{"formula": "HfZrN2", "sg": "P4/mmm", "xc": "DFT-PBEsol", "remark": "without LO-TO splitting", "maximum zone-center phonon frequency (no LO-TO splitting) [1/cm]": 526}
{"formula": "H₂MgO₂", "case": "freestanding sheet", "xc": "PET-OMat-S (machine-learned potential)", "remark": "without LO-TO splitting", "maximum zone-center phonon frequency (no LO-TO splitting) [1/cm]": 3830}
{"formula": "wurtzite GaSb", "sg": "P63mc", "xc": "DFT-PBE", "remark": "without LO-TO splitting", "maximum zone-center phonon frequency (no LO-TO splitting) [1/cm]": 213, "observed": "GaSb (zinc blende, F-43m): highest zone-centre phonon 225.6 cm⁻¹ (Raman scattering)"}
{"formula": "Li₃NbSTe₃", "sg": "R3m, No. 160", "xc": "DFT-PBEsol", "remark": "without LO-TO splitting", "maximum zone-center phonon frequency (no LO-TO splitting) [1/cm]": 455}
{"formula": "orthorhombic tin monoselenide", "sg": "Pnma, No. 62", "case": "-2.4% biaxial strain in the (100) plane, other dimensions held", "xc": "rev-vdW-DF2", "remark": "without LO-TO splitting", "maximum zone-center phonon frequency (no LO-TO splitting) [1/cm]": 175}
{"formula": "HfMoN2", "sg": "P-3m1", "xc": "PET-OMat-S (machine-learned potential)", "remark": "without LO-TO splitting", "maximum zone-center phonon frequency (no LO-TO splitting) [1/cm]": 509}
{"formula": "rocksalt yttrium arsenide", "xc": "DFT-PBEsol", "remark": "without LO-TO splitting", "maximum zone-center phonon frequency (no LO-TO splitting) [1/cm]": 191}
{"formula": "tin diselenide (SnSe₂)", "sg": "P3̄m1, No. 164", "case": "on the lattice of PtSe2", "xc": "PBE+D3(BJ)", "remark": "without LO-TO splitting", "maximum zone-center phonon frequency (no LO-TO splitting) [1/cm]": 239}
{"formula": "C₂SiTi", "sg": "P6₃mc, No. 186", "xc": "DFT-PBE", "remark": "without LO-TO splitting", "maximum zone-center phonon frequency (no LO-TO splitting) [1/cm]": 782}
{"formula": "Co₄NbSi₄Zr", "sg": "C2/m, No. 12", "xc": "MACE-MPA-0 (machine-learned potential)", "remark": "without LO-TO splitting", "maximum zone-center phonon frequency (no LO-TO splitting) [1/cm]": 481}
{"formula": "ordered W₀.₆Mo₀.₄N", "sg": "P6̄m2, No. 187", "xc": "PET-MAD-S 1.6 (machine-learned potential)", "remark": "without LO-TO splitting", "maximum zone-center phonon frequency (no LO-TO splitting) [1/cm]": 531}
{"formula": "CaCu5-type Cu₅Sr", "sg": "P6/mmm, No. 191", "case": "-2% biaxial strain in the (0001) plane", "xc": "PET-OMAD-S (machine-learned potential)", "remark": "without LO-TO splitting", "maximum zone-center phonon frequency (no LO-TO splitting) [1/cm]": 241}